DFT results

Calculations on a 2D sheet of CaPb3I8 (biaxially strained in plane by +0.75%) with r²SCAN+rVV10 (remark: without LO-TO splitting) yield a highest optical phonon frequency at Γ of 177 cm⁻¹.
With GGA-PBE, we obtain for Ag3NbS4 (space group P-43m) (remark: without LO-TO splitting) a highest optical phonon frequency at Γ of 378 cm⁻¹.
Calculations on TiSi (space group Cmmm) with GGA-PBE (remark: without LO-TO splitting) yield a highest optical phonon frequency at Γ of 354 cm⁻¹.
Calculations on CuCdZn2O4 (space group Pm) with MACE-MPA-0 (machine-learned potential) (remark: without LO-TO splitting) yield a highest optical phonon frequency at Γ of 513 cm⁻¹.
With GFN1-xTB (tight binding), we obtain for a 2D sheet of ZrS2 (biaxially strained in plane by -2%) (remark: without LO-TO splitting) a highest optical phonon frequency at Γ of 301 cm⁻¹.
Calculations on ordered Sn0.1Ge0.2Si0.7 (space group R3m) with PET-MAD-S 1.6 (machine-learned potential) (remark: without LO-TO splitting) yield a highest optical phonon frequency at Γ of 494 cm⁻¹.
Calculations on GaBAs2 (space group R3m) ((10-10) plane strained biaxially by +2%, remaining dimensions unchanged) with GGA-PBEsol (remark: without LO-TO splitting) yield a highest optical phonon frequency at Γ of 609 cm⁻¹.
Calculations on Zr5CuPb3 (space group P6_3/mcm) (1 GPa) with EAM (force field) (remark: doubtful: it relaxed to a cell whose proportions differ from the given one's by over 8%; without LO-TO splitting) yield a highest optical phonon frequency at Γ of 229 cm⁻¹.
With GGA-PBE, we obtain for trigonal Te (space group P3_221) (remark: without LO-TO splitting) a highest optical phonon frequency at Γ of 130 cm⁻¹. When it is measured, the highest zone-centre phonon is 141 cm⁻¹ (Raman at room temperature).
Calculations on zinc-blende InP (space group F-43m) (+1.5% biaxial strain in the (001) plane) with Vashishta (force field) (remark: without LO-TO splitting) yield a highest optical phonon frequency at Γ of 310 cm⁻¹. As measured, unstrained InP (zinc blende, F-43m) has a highest zone-centre phonon of 305 cm⁻¹ (single crystal, 300 K, Raman scattering).
Calculations on TiMoCN (space group R3m) with PET-MAD-S 1.6 (machine-learned potential) (remark: without LO-TO splitting) yield a highest optical phonon frequency at Γ of 658 cm⁻¹.
With bond-order (force field), we obtain for wurtzite ZnTe (space group P6_3mc) (uniaxial [0001] strain of -3%, laterally clamped) (remark: without LO-TO splitting) a highest optical phonon frequency at Γ of 250 cm⁻¹. Experiment gives unstrained ZnTe (zinc blende, F-43m) a highest zone-centre phonon of 177 cm⁻¹ (single crystal, 300 K, off-resonance Raman).